| crystal | space group | system | functional | result | measured |
|---|---|---|---|---|---|
| Al2NP | Pmm2 | - | HSE06 | N(E) within ~0.4 eV of EF 0.021 states/eV per atom | - |
| HfFeIrZn | F-43m | - | LDA | min. optical phonon freq. at Γ (imag. as negative) 162.8 cm^-1 | - |
| Sn3Si5 | R3m | - | r2SCAN | min. optical phonon freq. at Γ (imag. as negative) 50.56 cm^-1 | - |
| MgAgSb | F-43m | - | PBEsol | cell volume per atom 22.6 A^3/atom | MgAgSb (I-4c2): volume 22.27 Å³/atom (diffraction) |
| AgCaAsS4 | I-4 | - | AM05 | E_f -0.50 eV atom⁻¹ | - |
| BaAu2SiTe3Se | P1 | +1.6% [100] uniaxial strain | WC | calculated band gap Eg 0.84 eV | - |
| LaYNb4Ru6 | I4/mmm | - | HSE06 | isotropic aggregate VP 5.352 km/s; transverse elastic wave velocity in the polycrystal 2.759 km/s; elastic Debye temperature θD 354.3 K | - |
| Na3InI5Cl | P1 | - | r2SCAN+D3(BJ)-ATM | electron effective mass 0.66 m_e | - |